Simulation summary

- Sc2RuZn2 (I4/mmm): r²SCAN volume 17 Å³ per atom
- AuCu4In (F-43m): r²SCAN volume 14 Å³ per atom
- CuBS2 (I-42d, tetragonal), +0.5% uniaxial strain along [110]: LDA volume 13 Å³ per atom
- ordered AgInSe0.5S1.5 (C2, monoclinic), +0.5% biaxial strain in the (001) plane: HSE volume 26 Å³ per atom
- orthorhombic lanthanum orthotantalate, +1% uniaxial strain along [010]: GGA-PBEsol volume 14 Å³ per atom [lab value: unstrained LaTaO4 (Cmc21): volume = 13.72 Å³/atom (diffraction)]
- ZnPdMg (Amm2, orthorhombic): PET-MAD-S 1.6 (machine-learned potential) volume 15 Å³ per atom
- SnLi2Cs2O4 (C2/m, monoclinic): PBEsol+D3(BJ) volume 14 Å³ per atom
- α-ThSi2-type lanthanum digermanide (I41/amd, tetragonal), +0.5% uniaxial strain along [001]: r²SCAN volume 24 Å³ per atom